Crystal; Space group; Case; Functional; Remark; Result; experiment
ZrSe2; R-3m; -; PBE0; -; calculated VBM–CBM gap 1.56 eV; ZrSe2 (P-3m1): optical gap 1.2 eV (nominal composition, actually Se-deficient, optical measurements)
AlGa2N3; I-4m2, tetragonal; pressure: 2.5 GPa; TASK; -; calculated VBM–CBM gap 3.69 eV; AlGa2N3 (alloy, P63mc): band gap 4.09 eV (film, photoluminescence peak)
wurtzite GaAs; P63mc; +3% biaxial strain in the (11-20) plane; r2SCAN; -; "E(ε) − E(0) 19.81 meV per atom; mean in-plane stress (negative in compression) 4.462 GPa"; -
PdPt; R-3m; -; PET-OMat-S (machine-learned potential); without LO-TO splitting; highest Γ-point phonon frequency 203 1/cm; -
Cu2FeIn4; I4/mmm, tetragonal; -; PBEsol; not the ground state; ΔEf 0.11 eV/atom; -
ordered Cs0.5K0.5H; R3m, rhombohedral; -; optB88-vdW; -; compression modulus 13 GPa; -
AlCuLaSi2; I-4m2, tetragonal; -; v2-sregTM; -; density of states within about 0.2 eV of the Fermi energy 0.416 states/eV per atom; -
GaAlB2N4; R3m; -0.5% biaxial strain in the (0001) plane; r2SCAN; -; "lowest zone-center optical phonon frequency (negative if imaginary) 136.0 1/cm; orientation-averaged phonon thermal conductivity at 300 K 27.01 W/mK; κph(300 K) perpendicular to the c axis 31.37 W/mK; orientation-averaged phonon thermal conductivity at 300 K for isotopically pure material 27.86 W/mK"; -
Au8CoCu; Cmmm, orthorhombic; -; LDA; not the ground state; "spin polarisation near the Fermi level -66.41 %; maximum local spin moment 1.497 Bohr magnetons"; -
orthorhombic lanthanum scandate; -; under uniaxial strain of +2.4% in the [010] direction; PBEsol; -; "lowest zone-center optical phonon frequency (negative if imaginary) 90.39 1/cm; ⟨ε∞⟩ 5.067; directionally averaged long-wavelength refractive index 2.251"; LaScO3 (Pnma): refractive index 2.11 (film, ellipsometry at 400 nm)
AgS8Sc5; F-43m, cubic; -; PBEsol; -; volume per atom 21.3 Å³/atom; -
KBaBiI6; P312; -; r2SCAN; doubtful: two programs disagree under PBEsol; electron effective mass m* 0.90 mₑ; -
Bi2OS2; P4/nmm, tetragonal; +1.5% (110) biaxial strain; HSE06+D3; -; "cell length a 3.948 Å; lattice parameter c 14.18 Å; density ρ 7.489 g cm⁻³; average nearest-neighbor distance ⟨dNN⟩ 2.492 Å; d_min(S–first shell) 2.499 Å; maximum first-shell bond length around sulfur 2.847 Å"; unstrained Bi2OS2 (tetragonal layered, CeOBiS2 type, P4/nmm): a = 3.961, c = 13.802 Å (300 K, synchrotron powder XRD)
SrCu2In2; I4/mmm; -; r2SCAN+SOC; -; density of states within about 0.2 eV of the Fermi energy 0.460 states/eV per atom; -
ordered In0.5Ga0.5S0.5Se0.5; Cm, monoclinic; -1.5% (001) biaxial strain; MACE-MPA-0+D3(BJ) (machine-learned potential); -; "E(ε) − E(0) 1.225 meV per atom; mean in-plane stress (negative in compression) -0.538 GPa"; -
SiTiZr; I4/mmm, tetragonal; -; HSE03; -; density of states within about 0.2 eV of the Fermi energy 0.802 states/eV per atom; -
Pb4Se5Sr; Immm, orthorhombic; -; r2SCAN; -; "⟨ε∞⟩ 12.64; directionally averaged long-wavelength refractive index 3.555"; -
ordered NiGa0.5Al0.5; P4/mmm, tetragonal; -; PBEsol; -; volume per atom 11.8 Å³/atom; -
ThO2; Fm-3m; -; HSE06+BSE; doubtful; "exciton binding energy (lowest direct state) 0.529 eV; refractive index n at 589 nm with electron-hole interaction 2.184"; refractive index 2.1113 (at 589 nm)
AgCuPt2; Pmmm, orthorhombic; -; r2SCAN; -; compression modulus 187 GPa; -
Ir2RhTa3Zr6; Cmmm, orthorhombic; -; r2SCAN; -; density of states within about 0.4 eV of the Fermi energy 0.837 states/eV per atom; -
ordered W0.25Mo0.75Te2; Imm2, orthorhombic; -; optB88-vdW; doubtful: it includes the strain energy of another functional's geometry; ΔEf -0.19 eV/atom; -
ZnIn2S2Se2; P1; at 2 GPa; SCAN0; -; calculated smallest valence-to-conduction band gap at the same k-point 3.122 eV; -
Y3Lu3Al2O2; Fmmm; -; OFR2; -; ΔEf -1.40 eV/atom; -